{"compound": "ordered Al0.5Ga0.5Se", "space_group": "Cm", "method": "PET-OMat-S+D3(BJ) (machine-learned potential)", "minimum optical phonon frequency ω_min at the Γ point (imaginary modes negative) [cm⁻¹]": 50.91}
{"compound": "Y6Ru4AgAu", "space_group": "I4/mmm", "method": "PET-OMAD-S (machine-learned potential)", "formation energy [eV per atom]": -0.42}
{"compound": "SnHfSi2O8", "space_group": "C2/m", "method": "DFT-r2SCAN", "compression modulus [GPa]": 265}
{"compound": "YPd2Al", "space_group": "P6_3/mmc", "system": "3 GPa", "method": "DFT (LDA)", "DOS within ~0.2 eV of E_F [states/eV per atom]": 0.556}
{"compound": "Hf2ZrSe5S", "space_group": "Cm", "method": "DFT-r2SCAN", "mean separation ⟨d⟩ between sulfur and its 3 closest neighbors [Å]": 2.555, "mean separation ⟨d⟩ between selenium and its 3 closest neighbors [Å]": 2.670}
{"compound": "PtAg3", "space_group": "Pm-3m", "system": "+2% biaxial strain in the (111) plane, other dimensions held", "method": "DFT-PBEsol", "remark": "without LO-TO splitting", "ω_max(Γ) [cm⁻¹]": 171}
{"compound": "RuIr2CuAl4", "space_group": "P4mm", "method": "DFT-PBEsol", "remark": "without LO-TO splitting", "ω_max(Γ) [cm⁻¹]": 426}
{"compound": "LiTiPtIn", "space_group": "F-43m", "method": "DFT-PBEsol", "remark": "without LO-TO splitting", "ω_max(Γ) [cm⁻¹]": 393}
{"compound": "MgB2GeO6", "space_group": "R-3", "method": "G0W0+BSE", "lowest direct exciton binding energy [eV]": 0.874, "energy of the lowest optically active exciton [eV]": 6.857, "589 nm refractive index with excitonic contributions included": 1.802}
{"compound": "NaCl2", "space_group": "C2/m", "method": "BEEF-vdW", "calculated E_gap [eV]": 2.68}
{"compound": "Ag8Ge", "space_group": "I4/mmm", "method": "DFT-r2SCAN", "formation energy [eV per atom]": 0.06}
{"compound": "cubic MgO2", "system": "(001) in-plane biaxial strain of -4.5%, no out-of-plane cell relaxation", "method": "DFT-PBEsol", "strain energy [meV/atom]": 44.97, "⟨σ_∥⟩ (tension positive) [GPa]": -18.86}
{"compound": "Fe5Al3", "space_group": "Im-3m", "method": "DFT-r2SCAN", "formation energy [eV per atom]": -0.13}
{"compound": "Co2TaSi2", "space_group": "I4/mmm", "method": "DFT-HSE06", "compression modulus [GPa]": 242}
{"compound": "NaAlI4", "space_group": "I-4", "system": "on the lattice of CuAlI4", "method": "DFT-HSE06", "minimum optical phonon frequency ω_min at the Γ point (imaginary modes negative) [cm⁻¹]": 24.15}
{"compound": "GaAl3N3As", "space_group": "Pm", "system": "+0.8% uniaxial strain along [100]", "method": "DFT-r2SCAN", "volume per atom [A^3/atom]": 13.2}
{"compound": "ordered Ta0.5Nb2.5V2", "space_group": "Amm2", "method": "PET-MAD-S 1.6 (machine-learned potential)", "polycrystalline transverse sound velocity [km/s]": 1.545, "θ_D^el [K]": 205.8}
{"compound": "Au3ZnGa2", "space_group": "P4/mmm", "method": "DFT-r2SCAN", "calculated density [g/cm³]": 13.11, "mean nearest-neighbor separation [Å]": 2.789, "unit cell dimension a [Å]": 3.455, "c-axis lattice parameter [Å]": 8.445, "average distance from the Au site to its 8 nearest neighbors [Å]": 2.814}
{"compound": "Lu4InGaN6", "space_group": "P2/m", "method": "LMBJ", "remark": "doubtful", "effective mass of electrons [m0]": 0.45}
{"compound": "AgGaTe2", "space_group": "I-42d", "system": "+1.2% [100]/[001] shear strain", "method": "PET-OMAD-S+D3(BJ) (machine-learned potential)", "minimum optical phonon frequency ω_min at the Γ point (imaginary modes negative) [cm⁻¹]": 26.85}
{"compound": "Al5PAsSb3", "space_group": "Imm2", "method": "DFT-PBEsol", "effective mass of electrons [m0]": 0.32}
{"compound": "HfNb3CN3", "space_group": "P3m1", "system": "using the HfZr3CN3 cell parameters", "method": "DFT-PBEsol", "phonon-induced electrical resistivity parallel to the basal plane at room temperature [uOhm cm]": 58.65, "c-axis electron-phonon resistivity at room temperature [uOhm cm]": 31.50, "electron-phonon mass enhancement parameter λ": 0.553, "electron mean free path λ (300 K) [nm]": 4.049}
{"compound": "InGa2As2Sb", "space_group": "Cm", "method": "MACE-MPA-0 (machine-learned potential)", "Voigt–Reuss–Hill shear modulus [GPa]": 22.74, "E_VRH [GPa]": 58.93, "isotropic Poisson ratio (VRH)": 0.296, "Vickers hardness (empirical model) [GPa]": 3.434, "longitudinal sound velocity v_l (polycrystalline) [km/s]": 3.876, "polycrystalline transverse sound velocity [km/s]": 2.088}
{"compound": "D022-MgAl3", "method": "OFR2", "DOS within ~0.2 eV of E_F [states/eV per atom]": 0.378, "mean Fermi velocity ⟨v_F⟩ [10⁵ m/s]": 12.11}
{"compound": "purple plague (AuAl2)", "experiment": "band gap = 0 eV (a metal, no gap)", "method": "MN12-SX", "calculated E_gap [eV]": 0.00}
{"compound": "CaScPt2Al", "space_group": "I-4m2", "method": "PET-OMAD-S (machine-learned potential)", "minimum optical phonon frequency ω_min at the Γ point (imaginary modes negative) [cm⁻¹]": 88.38}
{"compound": "Ir3Si2Al", "space_group": "P4/mmm", "method": "AM05", "calculated E_gap [eV]": 0.00}
{"compound": "CsPbCO3F", "space_group": "P-6m2", "system": "(0001) in-plane biaxial strain of +1.5%", "experiment": "unstrained CsPbCO3F (P-6m2): volume = 18.35 Å³/atom (293 K, diffraction)", "method": "DFT-r2SCAN", "volume per atom [A^3/atom]": 18.4}
{"compound": "BaSr2Mn2O8", "space_group": "R3m", "method": "DFT-PBEsol", "remark": "doubtful: the cell and its end members may not have kept one structure", "excess enthalpy over a mechanical mixture of R-3m Ba3Mn2O8 and R-3m Sr3Mn2O8 [meV/atom]": 15.06}
{"compound": "BaLaAuGa", "space_group": "F-43m", "method": "DFT-HSE06", "minimum optical phonon frequency ω_min at the Γ point (imaginary modes negative) [cm⁻¹]": 46.76}
{"compound": "L10 VPt", "system": "(100) in-plane biaxial strain of +4.5%", "method": "HSE12s", "remark": "without LO-TO splitting", "ω_max(Γ) [cm⁻¹]": 189}
{"compound": "RbKSb2S4", "space_group": "C2", "method": "r²SCANh+SOC", "volume per atom [A^3/atom]": 31.5}